First-principles data

[SG4] BaSn2Te3 in P-1: directional harmonic mean hole mass ⟨1/mh*⟩⁻¹ = 0.157 mₑ
[r2SCAN+SOC] Ta2MoGe2Si4 in C2, (001) surface, 19.8 Å film: vacuum work function = 4.18 eV
[DFT-HSE06] Ba4Nb2O9 in P63/m: E_f = -2.98 eV per atom
[MGGAC] BaTeO4 (001) in P21/c, 20.3 Å film: ionization potential (IP) = 5.75 eV
[DFT-PBEsol] MgGa2SiAs4 in I-42m, (100) surface, 11.5 Å film: calculated VBM–CBM gap = 0.00 eV
[DFT-HSE06] Rb2Ag2GeS4 in C2/c, As substituting for S (site 2 of 2), 1 in 16: a-axis length = 7.740 Å, b = 22.62 Å, cell parameter along the c axis = 6.417 Å, mean dopant–neighbour distance over the 2 closest atoms = 2.469 Å, volume change per atom = 1.183 %
[DFT-HSE06] Sc4Rh2PtGa in R-3m, Zn incorporated on the Ga sublattice, 1 in 4: substitution energy E_sub = 0.42 eV
[DFT-r2SCAN] Cs7Fe4F15 in P21/c: a-axis length = 7.856 Å, b = 11.07 Å, cell parameter along the c axis = 11.70 Å, β angle of the conventional unit cell = 91.96 deg [measured: a = 7.897, b = 11.077, c = 11.819 Å (diffraction, on the paper's own axes)]
[DFT-HSE06] Li2CdSiTeSe3 in Cm: calculated VBM–CBM gap = 2.33 eV
[rev-vdW-DF2] Cs4Rb2SbBi in P-6m2, Ba incorporated on the Cs sublattice (next to 1 Bi, 4 Cs, 3 Rb and 3 Sb), 1 in 16: calculated occupied-unoccupied gap = 0.000 eV
[HISS+SOC] ordered AlP0.4As0.6 (100) in C2, 13.3 Å film: electron affinity (EA) = 4.49 eV
[DFT-r2SCAN] Co5Ga4Al in P4/mmm, (101) surface, 5.6 Å film: net spin moment = 0.52 μB per atom
[r2SCAN+D3(BJ)] ScPd7As2 (100) in I4/mmm, 8.0 Å film: vacuum work function = 4.48 eV
[DFT-r2SCAN] Zn4Al3 in P63/m: DOS within ~0.4 eV of EF = 0.326 states/eV per atom
[DFT-HSE06] Co2HfSi2 in Fmmm: DOS within ~0.4 eV of EF = 0.288 states/eV per atom
[DFT-PBEsol] Ca3SnSe4, (110) surface slab, about 12 Å thick ({100} on the underlying cubic axes), with Zn for the outermost Ca: ⟨dNN⟩ = 2.602 Å, distance between the outermost atomic planes = 8.893 Å, distance from a substituent to the closest unsubstituted atom of the slab = 2.448 Å
[rVV10] V3Cr5 in Im-3m, neutral vanadium-on-Cr antisite defect (next to 2 Cr and 6 V), 32-atom cell: DOS within ~0.4 eV of EF = 0.838 states/eV per atom
[r2SCAN+rVV10] β-FeB4O7, Al incorporated on the Fe sublattice, 1 in 4 (remark: doubtful: the run may have ended in a false, metastable or unconverged electronic or spin state): calculated widest gap in the density of states around EF = 1.270 eV, calculated occupied-unoccupied gap = 0.000 eV
[PET-OMat-S (machine-learned potential)] Y3GeTe2 in C2/m: Hill-averaged shear modulus GH = 33.85 GPa, E_Hill = 85.15 GPa, Hill-averaged Poisson ratio = 0.258, longitudinal sound velocity vl (polycrystalline) = 4.223 km s⁻¹, transverse elastic wave velocity in the polycrystal = 2.413 km s⁻¹, Debye temperature from elastic constants = 261.9 K
[DFT-PBEsol] LaAuS2 in C2/m: volume per atom = 27.1 Å³ per atom
[DFT-PBEsol] SmNi2Ge2 in I4/mmm, Ga incorporated on the Ge sublattice, 1 in 10: substitution energy E_sub = 0.40 eV
[DFT (LDA)] CrSeBr in P3m1, sheet, 1 layer: E_f = -0.62 eV per atom
[DFT-HSE06] Ti2Co2In in P4/mbm: calculated VBM–CBM gap = 0.00 eV
[vdW-DF2] SrRu2SiP in I4mm, Mn substituting for Ru, 1 in 10: DOS within ~0.4 eV of EF = 0.496 states/eV per atom, spin polarization around the Fermi energy = -7.56 %, total magnetization of the cell = 1.079 μ_B, maximum atom-resolved spin moment = 1.091 μ_B